First-principles data

rev-vdW-DF2 run on PdNa2I2Br4 (I4/mmm) finished: theoretical electronic band gap = 0.00 eV
PBE+D3 run on A-type lutetium sesquioxide (0001) surface, film 17.3 angstroms in thickness finished: CBM depth below vacuum = 2.63 eV [experiment: Lu2O3 (Ia-3): electron affinity = 2 eV]
HSE06@PBE run on Sn2GeSeTe2 (11-20) surface (P3m1), film 4.3 angstroms in thickness finished: ionization potential = 5.03 eV
DFT (r2SCAN) run on platinum ditelluride (P-3m1), neutral Te self-interstitial, 27-atom simulation cell finished: electronic DOS in a window of about ±0.4 eV centered on the Fermi energy = 0.417 states/eV per atom
PBE0 run on La2Ti2O7 (Cmc21) finished: theoretical largest eigenvalue gap in the neighborhood of the Fermi level = 5.370 eV, theoretical energy of the lowest unoccupied state relative to the highest occupied state = 5.370 eV [experiment: La2Ti2O7 (P21): optical gap = 4.0 eV]
DFT (r2SCAN) run on PtIrHf2Si2 (Pmc21), neutral Si on the Ir site, relative to the pure elements, supercell of 24 atoms finished: energy of formation = 2.27 eV
DFT-PBEsol run on InGaAsSb (P3m1), Si substituting for Ga, 1 in 9 finished: a-axis length = 4.310 angstrom, c-axis length = 7.107 angstrom, average distance from the dopant site to its 4 nearest neighbors = 2.531 angstrom, relative change in volume per atom = 0.177 %
DFT (r2SCAN) run on CdSr (Pm-3m) finished: theoretical electronic band gap = 0.00 eV
DFT-PBEsol run on Nb3Bi (Pm-3n) finished: Poisson's ratio (Voigt–Reuss–Hill average) = 0.316, isotropic aggregate V_P = 5.004 km s⁻¹, transverse acoustic velocity v_T in polycrystalline form = 2.593 km s⁻¹, Θ_D (elastic) = 325.5 K
PW91 run on ordered Mg0.5Zn0.5Te (100) surface (Pmn21), film 6.7 angstroms in thickness finished: CBM depth below vacuum = 2.99 eV
DFT-PBEsol run on GaInNAs (P3m1) finished: electronic DOS in a window of about ±0.2 eV centered on the Fermi energy = 0.109 states/eV per atom
r2SCAN+D3(BJ) run on NaLiTa2O6 (R3) finished: static k value = 15.6
DFT-PBE run on HgCd2STe2 (P3m1), Bi substituting for Te (next to 1 Cd and 3 Hg), 1 in 8 (remark: doubtful: the moment doesn't fit the electron count, so bands are partly filled on this k-mesh) finished: total magnetization of the cell = 0.667 Bohr magnetons, largest atomic spin magnetic moment = 0.108 Bohr magnetons
PET-OMat-S (machine-learned potential) run on V2Zr (I41/amd), Hf incorporated on the Zr sublattice, (001)-oriented, in-plane biaxial strain of -1.2%, 1 of 8 sites doped finished: energy of substitution = -0.05 eV
DFT-PBE run on Al4SiO8 (C2/m) finished: a-axis length = 11.90 angstrom, b-axis length = 2.884 angstrom, c-axis length = 9.116 angstrom
DFT-PBE run on monoclinic zirconium(IV) oxide (001) surface, film 10.4 angstroms in thickness finished: theoretical electronic band gap = 3.58 eV [experiment: bulk ZrO2 (P21/c): band gap = 5.5 eV]
SevenNet-l3i5 (machine-learned potential) run on cubic Cs3AlF6 (Fm-3m), (110) surface, 6.5 Å film finished: surface formation energy = 0.25 J m⁻²
DFT-PBEsol run on NbTiC2 (10-10) surface (R-3m), film 3.6 angstroms in thickness finished: WF = 3.57 eV
MS2 run on rock-salt CaSe (Fm-3m), (110) surface, 10.4 Å film finished: theoretical electronic band gap = 2.10 eV [experiment: bulk CaSe (Fm-3m): band gap = 3.85 eV]
DFT-PBEsol run on ZnScInO4 (11-20) surface (R3m), film 5.1 angstroms in thickness finished: theoretical electronic band gap = 1.75 eV
DFT-PBEsol run on HgCd2Te3 (I-4m2), neutral Cd self-interstitial, relative to the pure elements, supercell of 30 atoms finished: energy of formation = 0.61 eV
DFT-PBEsol run on ordered YAl2In0.5Ga0.5N4 (C2/m) finished: electron effective mass m* = 0.21 m₀
DFT-PBE run on Ni3Ru (001) surface (Pmmn), film 8.6 angstroms in thickness finished: electronic DOS in a window of about ±0.2 eV centered on the Fermi energy = 2.054 states/eV per atom
PET-MAD-S 1.6 (machine-learned potential) run on ordered In0.5Al0.5Sb (P-4m2), Te incorporated on the Sb sublattice, 1/16 substitution finished: energy of substitution = -0.33 eV
DFT (r2SCAN) run on double perovskite MoNiBa2O6 finished: largest atomic spin magnetic moment = 1.670 Bohr magnetons [experiment: ordered moment = 2.04 μB (for Ni, neutron powder diffraction)]
DFT-PBEsol run on indium(II) telluride (010) surface (C2/m), film 8.8 angstroms in thickness finished: ionization potential = 5.00 eV
r2SCAN+rVV10 run on NiPS4 (C2/m), sheet, 1 layer finished: theoretical electronic band gap = 0.00 eV
DFT-PBE run on VWSe4, two-dimensional crystal finished: theoretical electronic band gap = 0.00 eV
SevenNet-l3i5+D3(BJ) (machine-learned potential) run on ordered MgS0.5Se0.5 (R3m) finished: formation energy = -1.35 eV/atom
DFT-PBE run on Fe2CoZn (P4/mmm) finished: electronic DOS in a window of about ±0.4 eV centered on the Fermi energy = 0.681 states/eV per atom, spin polarization near the Fermi level = -51.91 %, largest atomic spin magnetic moment = 2.591 Bohr magnetons
PET-MAD-S 1.6 (machine-learned potential) run on SnGaAl2Nb12 (Fm-3) finished: G_Hill = 49.71 GPa, E_VRH = 132.6 GPa, maximum phonon frequency at Γ (simulation cell) = 279.4 cm-1, Nb6AlGa–Nb6AlSn mixing energy (Pm-3 endmembers as reference) = -2.716 meV atom⁻¹, Poisson's ratio (Voigt–Reuss–Hill average) = 0.333, isotropic aggregate V_P = 5.014 km s⁻¹
DFT-PBEsol run on B1 columbium carbide (001) surface, film 6.7 angstroms in thickness finished: electronic DOS in a window of about ±0.2 eV centered on the Fermi energy = 0.418 states/eV per atom